Calculated properties

| Formula | Space group | Case | Method | Remark | Result | observed |
|---|---|---|---|---|---|---|
| Sc2NiVO6 | R3, rhombohedral | - | r2SCAN+rVV10 | - | volume per atom 10.5 Å³/atom | - |
| Mg4MnSe4Te | I-4, tetragonal | - | PET-OMat-S (machine-learned potential) | without LO-TO splitting | top zone-centre optical mode 273 cm⁻¹ | - |
| USn | Pm-3m | - | hybrid DFT (HSE06) | - | formation energy from the elements -0.33 eV per atom | - |
| NbLi7 | Fm-3m, cubic | - | hybrid DFT (HSE06) | - | lowest Γ-point phonon frequency excluding acoustic modes (imaginary reported as negative) -46.78 cm⁻¹ | - |
| In7GaSb8 | P-4m2 | +0.8% uniaxial strain along [110] | DFT (PBEsol) | - | E_strain 0.199 meV/atom; uniaxial stress (+ tensile, − compressive) 0.272 GPa | - |
| La2BiAs | P4/mmm, tetragonal | - | MACE-MPA-0 (machine-learned potential) | - | volume per atom 33.4 Å³/atom | - |
| FePt6Pd | Pmm2, orthorhombic | constrained to the FeCo6Pd lattice | DFT (PBEsol) | - | magnetization M 0.47 μ_B/atom | - |
| ordered ScSb2O4Br0.5Cl0.5 | I4/mmm, tetragonal | - | hybrid DFT (HSE06) | doubtful: it includes the strain energy of another functional's geometry | formation energy from the elements -2.01 eV per atom | - |
| ordered Ca2Cu4Si0.5Ge0.5As3 | I-42m, tetragonal | - | vdW-DF | doubtful: it includes the strain energy of another functional's geometry | formation energy from the elements -0.40 eV per atom | - |
| Pb3ZrTiRuO9 | Amm2 | -1.2% biaxial strain in the (100) plane | DFT (r2SCAN) | - | maximum first-shell Zr–neighbour separation r_max 2.145 Å; strain perpendicular to the (100) plane 0.845 % | - |
| NaMg2Zn2Bi3 | R-3m, rhombohedral | - | DFT (r2SCAN) | - | volume per atom 28.0 Å³/atom | - |
| α-GeSe | - | uniaxial [010] strain of +1.5% | DD-RSH-CAM | - | computed bandgap energy 1.32 eV | unstrained GeSe (Pnma): band gap = 1.2 eV (optical) |
| HfIr3 | Pm-3m | at 2 GPa | DFT (r2SCAN) | - | incompressibility 310 GPa | HfIr3 (Pm-3m) at ambient pressure: bulk modulus = 297.9 GPa (sound velocity) |
| ordered MnSn0.5Ge0.5 | I4mm, tetragonal | +3% biaxial strain in (001), no Poisson relaxation | hybrid DFT (HSE06) | - | N(E) within ~0.2 eV of E_F 0.211 states/eV per atom; mean carrier speed at the Fermi energy 2.299 10⁵ m/s; E_strain 22.47 meV/atom; half-trace of the in-plane stress tensor (compression negative) 7.893 GPa | - |
| ordered CsCaAs0.5Sb0.5 | P4mm, tetragonal | - | DFT (PBEsol) | - | formation energy from the elements -0.85 eV per atom | - |
| C3HClTe3 | P21/c, monoclinic | - | rVV10 | - | lowest Γ-point phonon frequency excluding acoustic modes (imaginary reported as negative) 22.82 cm⁻¹ | - |